r2SCAN+rVV10 gives Sr2TeI2 (R-3m) a lattice constant a of 4.727 Å, a unit-cell parameter c of 32.46 Å, a density of 4.415 g/cc and an average distance from each atom to its closest neighbor of 3.288 Å.
r2SCAN meta-GGA predicts that GaNiCr4S8 (F-43m, cubic) has a lattice constant a of 9.915 Å, a density of 4.041 g/cc and an average distance from each atom to its closest neighbor of 2.305 Å.
HSE06 hybrid DFT predicts that InCd2AgS4 (I-42m, tetragonal) (under 3 GPa) has a lattice constant a of 5.816 Å, a unit-cell parameter c of 11.36 Å, a density of 4.976 g/cc, an average distance from each atom to its closest neighbor of 2.472 Å, a minimum distance from Ag to its nearest neighbors of 2.530 Å and a largest Ag–ligand distance in the first coordination shell of 2.530 Å.
r2SCAN meta-GGA predicts that SnSSe (I4_1md, tetragonal) (+1% uniaxial strain parallel to [110]) has a lattice constant a of 7.582 Å, a unit-cell parameter c of 10.66 Å, a density of 4.981 g/cc, an average distance from each atom to its closest neighbor of 2.624 Å, a minimum distance from S to its nearest neighbors of 2.591 Å and a largest S–ligand distance in the first coordination shell of 2.609 Å.
r2SCAN meta-GGA gives CoAlGe (P4/nmm) (-1% biaxial strain in the (110) plane) a lattice constant a of 3.918 Å, a unit-cell parameter c of 5.426 Å, a density of 6.322 g/cc, an average distance from each atom to its closest neighbor of 2.439 Å, a minimum distance from Al to its nearest neighbors of 2.456 Å and a largest Al–ligand distance in the first coordination shell of 2.921 Å.
r2SCAN meta-GGA gives Li2O (P42/mnm) (-3.6% biaxial strain in the (110) plane) a lattice constant a of 4.222 Å, a unit-cell parameter c of 2.950 Å, a density of 1.889 g/cc, an average distance from each atom to its closest neighbor of 1.838 Å, a minimum distance from O to its nearest neighbors of 1.815 Å and a largest O–ligand distance in the first coordination shell of 1.903 Å. In the lab, unstrained Li2O (Fm-3m) shows a density of 2.013 g/cm³ (given as specific gravity).
DFT (PBEsol) gives K2PdCl4 (P4/mmm) a lattice constant a of 6.960 Å, a density of 2.756 g/cc and an average distance from each atom to its closest neighbor of 2.554 Å. In the lab, it shows a = 7.04, c = 4.1 Å (tetragonal) and a density of 2.67 g/cm³ (flotation).
r2SCAN meta-GGA predicts that Ta2TiSiC4 (P3m1) has a lattice constant a of 3.290 Å, a unit-cell parameter c of 11.04 Å, a density of 7.798 g/cc and an average distance from each atom to its closest neighbor of 1.992 Å.
r2SCAN meta-GGA gives Mo3Nb2 (R-3m, rhombohedral) (under 4 GPa) a lattice constant a of 4.502 Å, a unit-cell parameter c of 13.87 Å, a density of 9.695 g/cc, an average distance from each atom to its closest neighbor of 2.733 Å, a minimum distance from Mo to its nearest neighbors of 2.722 Å and a largest Mo–ligand distance in the first coordination shell of 2.794 Å.
r2SCAN meta-GGA predicts that BaIrNiAs2 (I-4m2) has a lattice constant a of 4.053 Å, a unit-cell parameter c of 12.74 Å, a density of 8.538 g/cc and an average distance from each atom to its closest neighbor of 2.614 Å.
r2SCAN meta-GGA predicts that SnPd5 (C2/m, monoclinic) (+1.5% biaxial strain parallel to (010)) has a lattice constant a of 8.818 Å, a b-axis lattice constant of 3.954 Å, a unit-cell parameter c of 5.657 Å, a density of 11.45 g/cc, an average distance from each atom to its closest neighbor of 2.781 Å and a minimum distance from Pd to its nearest neighbors of 2.773 Å.
r2SCAN meta-GGA predicts that BaTeSe2 (P4mm) has a lattice constant a of 5.413 Å, a unit-cell parameter c of 4.350 Å, a density of 5.509 g/cc, an average distance from each atom to its closest neighbor of 2.953 Å, a minimum distance from Se to its nearest neighbors of 2.786 Å and a largest Se–ligand distance in the first coordination shell of 2.786 Å.
r2SCAN meta-GGA gives Ta4Nb4NiPd3 (I4mm) a lattice constant a of 4.633 Å, a unit-cell parameter c of 18.53 Å, a density of 12.30 g/cc, an average distance from each atom to its closest neighbor of 2.722 Å, a minimum distance from Nb to its nearest neighbors of 2.797 Å and a largest Nb–ligand distance in the first coordination shell of 3.306 Å.
DFT (PBEsol) gives FeSi-type chromium monogermanide a lattice constant a of 4.700 Å, a density of 7.971 g/cc and an average distance from each atom to its closest neighbor of 2.379 Å. When it is measured, a = 4.796 Å (single crystal, powder X-ray diffraction).
r2SCAN meta-GGA gives SnGeSi (P3m1, trigonal) (-1% biaxial strain parallel to (0001)) a lattice constant a of 4.132 Å, a unit-cell parameter c of 10.27 Å, a density of 4.798 g/cc, an average distance from each atom to its closest neighbor of 2.484 Å, a minimum distance from Si to its nearest neighbors of 2.346 Å and a largest Si–ligand distance in the first coordination shell of 2.559 Å.
r2SCAN meta-GGA predicts that In2Ir2Sr (I4/mmm, tetragonal) has a lattice constant a of 4.505 Å, a unit-cell parameter c of 11.07 Å, a density of 10.37 g/cc and an average distance from each atom to its closest neighbor of 2.746 Å.
r2SCAN meta-GGA predicts that Ga2Zr (P6/mmm, hexagonal) has a lattice constant a of 4.090 Å, a unit-cell parameter c of 3.660 Å, a density of 7.224 g/cc, an average distance from each atom to its closest neighbor of 2.570 Å, a minimum distance from Ga to its nearest neighbors of 2.362 Å and a largest Ga–ligand distance in the first coordination shell of 2.362 Å.
r2SCAN meta-GGA predicts that B7P2Bi3Sb2 (R3m, rhombohedral) (under 5 GPa) has a lattice constant a of 3.596 Å, a unit-cell parameter c of 61.90 Å, a density of 7.242 g/cc, an average distance from each atom to its closest neighbor of 2.130 Å, a minimum distance from Bi to its nearest neighbors of 2.251 Å and a largest Bi–ligand distance in the first coordination shell of 2.356 Å.
r2SCAN meta-GGA gives GaCuNiSr (R3m, rhombohedral) a lattice constant a of 4.193 Å, a unit-cell parameter c of 15.76 Å, a density of 5.804 g/cc and an average distance from each atom to its closest neighbor of 2.564 Å.
r2SCAN meta-GGA gives MoPd8 (I4/mmm) a lattice constant a of 8.263 Å, a unit-cell parameter c of 3.919 Å, a density of 11.76 g/cc and an average distance from each atom to its closest neighbor of 2.697 Å.
r2SCAN meta-GGA predicts that SnGeSi4 (Imm2, orthorhombic) (under 2 GPa) has a lattice constant a of 3.965 Å, a b-axis lattice constant of 3.971 Å, a unit-cell parameter c of 16.90 Å, a density of 3.791 g/cc, an average distance from each atom to its closest neighbor of 2.405 Å and a minimum distance from Si to its nearest neighbors of 2.367 Å.
rVV10 predicts that As4S5 (P21/m) has a lattice constant a of 7.282 Å, a b-axis lattice constant of 7.974 Å, a unit-cell parameter c of 8.030 Å, a density of 3.335 g/cc, an average distance from each atom to its closest neighbor of 2.304 Å and a β (conventional cell) of 100.8 °. Experiment gives it a = 7.973, b = 8.096, c = 7.148 Å (single crystal, single-crystal X-ray diffraction, on the paper's own axes) and a density of 3.385 g/cm³ (uzonite).
r2SCAN meta-GGA predicts that Ga2Ni2MgLa (P-3m1, trigonal) has a lattice constant a of 4.201 Å, a unit-cell parameter c of 7.067 Å, a density of 6.456 g/cc, an average distance from each atom to its closest neighbor of 2.606 Å, a minimum distance from Ga to its nearest neighbors of 2.455 Å and a largest Ga–ligand distance in the first coordination shell of 2.468 Å.
r2SCAN meta-GGA gives InY2Mg (Immm, orthorhombic) a lattice constant a of 5.317 Å, a b-axis lattice constant of 5.318 Å, a unit-cell parameter c of 7.521 Å, a density of 4.950 g/cc, an average distance from each atom to its closest neighbor of 3.256 Å and an In–neighbour distance averaged over the 8 closest atoms of 3.256 Å.
r2SCAN meta-GGA gives Ca2RhCuGa (Imm2) a lattice constant a of 4.174 Å, a b-axis lattice constant of 9.015 Å, a unit-cell parameter c of 5.452 Å, a density of 5.121 g/cc, an average distance from each atom to its closest neighbor of 2.713 Å and a minimum distance from Ca to its nearest neighbors of 3.043 Å.
r2SCAN meta-GGA gives In4HgAs4S (R3m, rhombohedral) a lattice constant a of 4.305 Å, a unit-cell parameter c of 52.51 Å, a density of 5.862 g/cc and an average distance from each atom to its closest neighbor of 2.594 Å.
rVV10 gives ordered Zr0.5Ti0.5Te3 (Pm, monoclinic) a lattice constant a of 6.014 Å, a b-axis lattice constant of 3.883 Å, a unit-cell parameter c of 10.19 Å, a density of 6.366 g/cc, an average distance from each atom to its closest neighbor of 2.907 Å and a β (conventional cell) of 97.45 °.
HSE06 hybrid DFT gives Te3SeO8 (C2) (at 4 GPa) a lattice constant a of 6.599 Å, a b-axis lattice constant of 6.742 Å, a unit-cell parameter c of 7.413 Å, a density of 5.940 g/cc, an average distance from each atom to its closest neighbor of 1.827 Å and a minimum distance from Se to its nearest neighbors of 1.679 Å.
DFT (PBEsol) predicts that AgGeSiP3 (P1, triclinic) has a lattice constant a of 3.757 Å, a b-axis lattice constant of 5.551 Å, a unit-cell parameter c of 6.609 Å, a density of 4.206 g/cc, an average distance from each atom to its closest neighbor of 2.279 Å and a P–neighbour distance averaged over the 4 closest atoms of 2.348 Å.
r2SCAN meta-GGA gives BiAgCaBa (F-43m, cubic) a lattice constant a of 8.056 Å, a density of 6.278 g/cc and an average distance from each atom to its closest neighbor of 3.489 Å.
r2SCAN meta-GGA gives TiPbSc2O6 (R3, rhombohedral) (+3.6% biaxial strain parallel to (0001)) a lattice constant a of 5.633 Å, a unit-cell parameter c of 14.16 Å, a density of 5.647 g/cc, an average distance from each atom to its closest neighbor of 2.071 Å, a minimum distance from Ti to its nearest neighbors of 1.964 Å and a largest Ti–ligand distance in the first coordination shell of 2.077 Å.
HSE06 hybrid DFT gives CuAlSe2 (P42/m) (+2.25% biaxial strain in the (001) plane) a lattice constant a of 6.240 Å, a unit-cell parameter c of 6.170 Å, a density of 3.435 g/cc, an average distance from each atom to its closest neighbor of 2.324 Å, a minimum distance from Se to its nearest neighbors of 2.294 Å and a largest Se–ligand distance in the first coordination shell of 2.415 Å. When unstrained CuAlSe2 (chalcopyrite, I-42d) is measured, the density is 4.7 g/cm³.